Computed values

In2AlPAs2 (Cm) by r2SCAN => volume 26 Å³ per atom
Zn2InGa3O8 (R-3m) by HSE06+BSE => refractive index at 589 nm with excitons 2.041
Zr4AlC2P (P-6m2) by r2SCAN => calculated band gap 0.0 eV
TlGaSSe (R3m) by r2SCAN+D4 => calculated band gap 0.4 eV
Rh2Cu3 (I4/mmm), under an applied pressure of 8 GPa by PBEsol (remark: doubtful) => net magnetic moment 0.1 μB per atom
Cu7Si (Fm-3m) by PBEsol => volume 11 Å³ per atom
Na3ZnF6 (R3) by SevenNet-l3i5 (machine-learned potential) => elastic constant C44 17.09 GPa, Poisson's ratio (Hill average) 0.341, longitudinal speed of sound in a polycrystal 4.554 km/s, transverse speed of sound in a polycrystal 2.236 km/s, elastic Debye temperature 312.8 K
rhombohedral elemental antimony by MS0 => volume 30 Å³ per atom [lab value: volume 29.96 Å³/atom (4 K, diffraction)]
YIn2AlN4 (Pmm2) by HISS => volume 14 Å³ per atom
W2NbIr (P42/mmc) by PBEsol (remark: without LO-TO splitting) => highest zone-center phonon frequency 336 cm⁻¹
Pd4Mg3In5 (P-43m) by PET-OMat-S (machine-learned potential) (remark: without LO-TO splitting) => highest zone-center phonon frequency 202 cm⁻¹
ordered SnS0.5Se0.5 (R-3m) by r2SCAN => volume 26 Å³ per atom
Mo2SSe2Te (R3m), +2.4% biaxial (0001) strain at constant perpendicular cell length by LDA (remark: doubtful: the gap is so narrow that the bands may be crossed or inverted) => calculated band gap 0.1 eV
TaNbSi2C4 (P3m1) by HSE06 (remark: doubtful: it includes the strain energy of another functional's geometry) => formation energy 0.0 eV per atom
Si3GeO8 (Pmmm) by HSE06+BSE => refractive index at 589 nm with excitons 1.826
CdSbP (C2), +0.5% [100] uniaxial strain by r2SCAN (remark: without LO-TO splitting) => highest zone-center phonon frequency 419 cm⁻¹